Q: What does r²SCAN, from the elastic constants give for CsFeGeO4 (Cc)?
A: The polycrystalline longitudinal sound velocity is 3.91 km/s, the polycrystalline shear wave velocity vs is 2.07 km/s and the Debye temperature θD calculated from elastic constants is 259 K.

Task: estimate the r2SCAN result for nickel(III) oxide (R-3c).
Answer: largest site-resolved magnetic moment 0.94 μB, net magnetization 0.52 T, magnitude of the spin polarisation of the Fermi-level density of states 100 % and energy of the lowest non-ferromagnetic order relative to the ferromagnetic state 8 meV per magnetic atom

Q: What does r²SCAN+D3 give for 1T-hafnium diselenide?
A: The ΔHf is -1.55 eV atom⁻¹.

Q: What does G0W0@r²SCAN, before the exciton give for monazite-type calcium sulfate (P21/c)?
A: The one-shot GW bandgap before subtracting the exciton binding energy is 9.76 eV.

Q: What does r²SCAN+U give for LiCrTcO4 (P21)?
A: The largest site-resolved magnetic moment is 2.38 μB and the net magnetization is 0.00 T.

Q: What does PBE give for SrBeSi (P63/mmc)?
A: The volume per atom is 21.5 A^3/atom.

Task: estimate the PBE result for Ti6Si2B (P-62m).
Answer: magnetic moment 0.00 μB/atom

Q: What does an optimally tuned hybrid (PBE-based, with a spin-orbit correction) give for Hf2SnO6 (Pca21)?
A: The offset of the lowest direct gap above the band gap, calculated with the optimally tuned hybrid is 0.02 eV.

Task: estimate the r2SCAN result for YFe3CoB4 (P21/m) (no spin).
Answer: volume per atom 9.6 A^3/atom

Q: What does r2SCAN give for PaRu2OsB (111) (P4/mmm)?
A: The γ_surf is 2.56 J m⁻².

Q: What does PBEsol give for Li5GeN3 (Imm2)?
A: The magnetic moment is 0.00 μB/atom.

Task: estimate the r2SCAN result for MnNi3Al2 (P-3m1).
Answer: density ρ 6.64 g/cm^3, energy relative to competing phases 10 meV/atom, crystal binding energy relative to isolated atoms 4.61 eV atom⁻¹ and electronic density of states at the Fermi level N(EF) 0.53 per eV per atom

Q: What does r²SCAN+rVV10 give for KAlS2 (P212121)?
A: The density ρ is 2.22 g/cm^3 and the crystal binding energy relative to isolated atoms is 4.19 eV atom⁻¹.

Task: estimate the r²SCAN+U result for iron oxyfluoride (Cmmm).
Answer: volume per atom 11.0 A^3/atom

Task: estimate the PBEsol+DMFT at 600 K result for Li2TiS2 (P-3m1) (double counting: following, kelvin: 600).
Answer: magnetic-ion contribution to the states at the poorer edge of that gap 89 %

Task: estimate the r2SCAN result for CaHgPb (P63mc).
Answer: volume per atom 27.9 A^3/atom
In experiments on CaHgPb (P63/mmc), the volume is 25.62 Å³/atom (diffraction).

Task: estimate the r2SCAN result for EuPtAlSn (Cmc21).
Answer: K0 67 GPa

Q: What does r2SCAN give for Ag3Au2Cd (P-62m)?
A: The theoretical band gap is 0.00 eV.

Q: What does DD-RSH-CAM give for K3BeH5 (Pnma)?
A: The theoretical DD-RSH-CAM Eg(min. direct) − Eg(fundamental) is 0.00 eV.

Task: estimate the PET-MAD result for RbSb2O5F (I41md) (temperature: 1200).
Answer: difference between the highest and lowest coefficients of linear thermal expansion along the lattice axes over 300–1200 K, from molecular dynamics with a universal machine-learning interatomic potential 8.8 ppm/°C

Task: estimate the HSE06 result for Li2AgO2 (C2/m).
Answer: ΔHf -1.10 eV atom⁻¹

Q: What does PBE+U give for trirutile-type LiMgFeF6 (P42nm)?
A: The magnetic moment is 0.00 μB/atom.

Task: estimate the PBEsol+U+V (U and V by linear response) result for CrVO3 (R-3) (element: V).
Answer: maximum local magnetic moment (PBEsol+U+V) 2.48 μB

Task: estimate the HSE06 result for Pb2RuI6 (P21/c).
Answer: theoretical band gap 2.17 eV

Task: estimate the r2SCAN result for lithium stannate (C2/m).
Answer: density ρ 5.03 g/cm^3, energy relative to competing phases -45 meV/atom and crystal binding energy relative to isolated atoms 4.55 eV atom⁻¹
Experiment gives Li2SnO3 (β, C2/c) a density of 4.98 g/cm³ (single crystal, X-ray density, X-ray diffraction).

Q: What does HSE06 give for CsVF3 (Pm-3m)?
A: The magnetic moment is 0.00 μB/atom.

Task: estimate the r2SCAN result for Li2EuRh2 (I4/mmm).
Answer: magnetic moment 1.16 μB/atom

Q: What does r2SCAN give for CaFeVO5 (P-1)?
A: The magnetic moment is 0.00 μB/atom.

Task: estimate the r2SCAN result for Mn4Fe3ZnC2 (P4/mmm).
Answer: largest site-resolved magnetic moment 3.13 μB, net magnetization 2.03 T, magnitude of the spin polarisation of the Fermi-level density of states 19 % and energy of the lowest non-ferromagnetic order relative to the ferromagnetic state 15 meV per magnetic atom

Q: What does PBEsol give for Zr5CuSn3 (P63/mcm)?
A: The ΔHf is -0.61 eV atom⁻¹.

Task: estimate the r2SCAN result for RhTaO4 (Cmmm).
Answer: volume per atom 11.2 A^3/atom

Q: What does rev-vdW-DF2 give for dysprosium iodide (P63/mcm) (remark: 4f levels left out)?
A: The theoretical band gap is 1.64 eV.